Computed values

Q: What does DFT (PBEsol) give for orthorhombic ZnZr3N [Pmmm]?
A: The cell volume per atom is 17.2 Å3/atom.

Q: What does GAM give for rhombohedral NaIrSe2 [R-3m]?
A: The cell volume per atom is 21.7 Å3/atom.

As measured, unstrained V3Pt (Pm-3n) has a volume of 13.89 Å³/atom (diffraction).
Q: What does CHGNet 0.3.0 (machine-learned potential) give for A15 V3Pt (+0.75% uniaxial strain parallel to [110])?
A: The cell volume per atom is 14.0 Å3/atom.

Q: What does DFT (PBEsol) give for tetragonal YCuOSe [P4/nmm]?
A: The cell volume per atom is 15.9 Å3/atom.

Task: estimate the DFT (PBEsol) result for HfZr4Cu [P4/mmm].
Answer: cell volume per atom 20.3 Å3/atom

Task: estimate the HSEsol result for orthorhombic ordered VMo0.25W0.75 [Fmmm].
Answer: cell volume per atom 14.1 Å3/atom

Q: What does MS2 give for cubic ReMo2Mn [F-43m] (remark: not the ground state)?
A: The cell volume per atom is 14.5 Å3/atom.

As measured, KAgO (I-4m2) has a volume of 22.20 Å³/atom (diffraction).
Task: estimate the SevenNet-l3i5 (machine-learned potential) result for tetragonal KAgO [P4/nmm].
Answer: cell volume per atom 18.1 Å3/atom

Task: estimate the GFN1-xTB (tight binding) result for GeSi5 [Imm2].
Answer: cell volume per atom 22.4 Å3/atom

Q: What does DFT (PBEsol) give for CuAgZn2 [Fm-3m]?
A: The cell volume per atom is 13.8 Å3/atom.

Task: estimate the DFT (PBEsol) result for trigonal Al3P2Sb [P3m1].
Answer: cell volume per atom 23.2 Å3/atom

Task: estimate the PET-MAD-S 1.6 (machine-learned potential) result for tetragonal Ga2PBi [I-42d].
Answer: cell volume per atom 25.4 Å3/atom

Q: What does r2SCAN meta-GGA give for tetragonal ordered InP0.6As0.4 [I-4m2]?
A: The cell volume per atom is 26.8 Å3/atom.

Q: What does EAM (force field) give for Au3Cu5 [Cmmm] (at 12 GPa)?
A: The cell volume per atom is 12.7 Å3/atom.

Q: What does HSEsol+SOC give for Sr2Pt2InSi [P4mm]?
A: The cell volume per atom is 24.7 Å3/atom.

Task: estimate the HSE06 hybrid DFT result for monoclinic Al4AsSbBi2 [P2/m].
Answer: cell volume per atom 23.2 Å3/atom